DFT results

Crystal; Symmetry; System; Theory; Remark; Result; expt.
BaPt2S3; P41212; -; HSE06@PBE; -; "theoretical widest gap near the Fermi level 1.937 eV; theoretical gap between filled and empty levels 1.937 eV"; -
umangite (Cu3Se2); -; (1 0 0) face, 12.5 Å thick layer; DFT-PBEsol; -; "mean distance to the nearest neighbour 2.352 Å; distance between the film's outermost nuclei 12.25 Å; shortest distance between two atoms 2.293 Å"; -
rock salt CsI(1 1 0) surface; -; 5.4 Å thick layer; PBE+D3(BJ); -; theoretical smallest direct gap 3.819 eV; bulk CsI (Pm-3m): band gap = 6.2 eV
ordered PtS0.25SeTe0.75; Pm, no. 6; -; DFT (r2SCAN); doubtful: it includes the strain energy of another functional's geometry; formation energy -0.10 eV per atom; -